First-principles data

Compound; Space group; System; Method; Remark; Result; measured
VAlB4; Pmmm; -; MACE-MPA-0 (machine-learned potential); -; volume per atom 8.1 A^3/atom; -
Ti5CN4; I4/m; -; PW91; -; DOS at the Fermi level 0.381 states/eV per atom; -
MnRuAs; P-62m; biaxial ε_∥ = -1.5%, (0001) plane; GGA-PBEsol; -; theoretical E_gap 0.00 eV; -
MoSSe; P-3m1; -; DFT-LDA; -; volume per atom 18.5 A^3/atom; -
Sn3In; Pm-3m; -; r2SCAN+rVV10; doubtful; "electronic DOS in a window of about ±0.2 eV centered on the Fermi energy 0.661 states/eV per atom; mean magnitude of the group velocity on the Fermi surface 7.669 10⁵ m/s"; -
NbSi3C2Ge2; P3m1; -; GGA-PBEsol; -; electronic DOS in a window of about ±0.2 eV centered on the Fermi energy 0.274 states/eV per atom; -
GaB2N2P; P3m1; -; DFT-LDA; without LO-TO splitting; top zone-centre optical mode 1111 cm^-1; -
PdIrGeSi; Pm; -; GGA-PBEsol; -; volume per atom 15.0 A^3/atom; -
GeSnS2Se2; -; 2D sheet; GGA-PBE; without LO-TO splitting; top zone-centre optical mode 336 cm^-1; -
TaNbV2O10; P4; ε_[001] = +0.8%, uniaxial; GGA-PBEsol; -; "energy relative to the unstrained structure 0.211 meV atom⁻¹; uniaxial stress (tension positive) 0.898 GPa"; -
Li2NbBiO6; R-3; ε_[0001] = +0.75%, uniaxial; GGA-PBEsol; -; volume per atom 11.2 A^3/atom; -
La3NiSnO8; Cmcm; -; PBE+U; -; formation energy -2.85 eV atom⁻¹; -
Pb3SnTi2O9; Cm; -; LDA+U; -; harmonic mean of the directional hole effective masses 0.577 mₑ; -
RuCo2NiSi8; Pmmm; -; GGA-PBEsol; -; min. optical phonon freq. at Γ (imag. as negative) 109.2 cm^-1; -
ordered CdS0.8Se0.2; Imm2; -; GGA-PBEsol; -; "lattice parameter a 4.160 Å; b lattice parameter 20.81 Å; lattice parameter c 5.879 Å; ρ_calc 5.019 g/cm^3; nearest-neighbor distance averaged over all atoms 2.534 Å; shortest Se–neighbor distance in the first coordination shell 2.618 Å"; -
ordered In0.5Al1.5O3; R3; -; GGA-PBE; -; bulk elastic modulus 200 GPa; -
AgGaTe2; I4/mcm; -; DFT-LDA; doubtful: it includes the strain energy of another functional's geometry; formation energy 0.07 eV atom⁻¹; AgGaTe2 (I-42d): formation enthalpy -119.6 kJ/mol (298 K, EMF)
BiSbSTe2; R3m; biaxial ε_∥ = -2%, (0001) plane; r2SCAN+D4; -; CBM effective mass 0.20 mₑ; -
scheelite SrWO4; I41/a; at p = 2 GPa; HSE; -; theoretical minimum direct energy gap 5.852 eV; -
MnFeB8; P2/m; ε_[001] = -2%, uniaxial; GGA-PBE; -; "longest Fe–X distance (X = first-shell neighbor) 2.253 Å; ⟨ε_⊥⟩ 0.357 %"; -
ScGeSbTe4; F222; -; revPBE; -; theoretical E_gap 0.00 eV; -
B2AlP2As; P3m1; -; GGA-PBE; -; volume per atom 15.4 A^3/atom; -
Ni6SiTe2; I4mm; -; PET-OMat-S (machine-learned potential); -; "Hill shear modulus 43.43 GPa; modulus of elasticity (Hill average) 116.0 GPa; elastic modulus C11 179.6 GPa; elastic modulus C12 63.16 GPa; elastic modulus C13 104.5 GPa; elastic modulus C33 156.0 GPa"; -
WReSe4; P-6m2; at p = 2 GPa; PBE+D3(BJ); -; volume per atom 18.9 A^3/atom; -
GaB5P6; Cm; biaxial ε_∥ = +1.5%, (001) plane; GGA-PBE; -; volume per atom 13.4 A^3/atom; -
Hg2Zn5S6Se; R3m; -; Stillinger-Weber (force field); -; volume per atom 21.6 A^3/atom; -
SnPbSi4Ge6; Pm; -1.5% biaxial strain in the (010) plane; RPBE+SOC; -; electronic DOS in a window of about ±0.4 eV centered on the Fermi energy 0.048 states/eV per atom; -
cubic BaSnO3; -; (110) plane strained biaxially by +2.4%, remaining dimensions unchanged; rigid-ion Morse (force field); without LO-TO splitting; top zone-centre optical mode 628 cm^-1; BaSnO3 (cubic perovskite, Pm-3m): highest zone-centre phonon 723 cm⁻¹ (single crystal, LO3 mode, flux-grown, far-IR spectroscopy)
Ru3NiCuAl3; Amm2; -; GGA-PBE; -; electronic DOS in a window of about ±0.2 eV centered on the Fermi energy 0.936 states/eV per atom; -
CaSnZr2O6; Pmm2; -; GGA-PBE; -; harmonic mean of the directional hole effective masses 1.444 mₑ; -
Mn2AlB2 MAB phase; -; -; GGA-PBE; -; volume per atom 9.1 A^3/atom; volume 9.35 Å³/atom (diffraction)
SrCaSn2O6; Fm-3m; -; SCAN; -; volume per atom 13.2 A^3/atom; -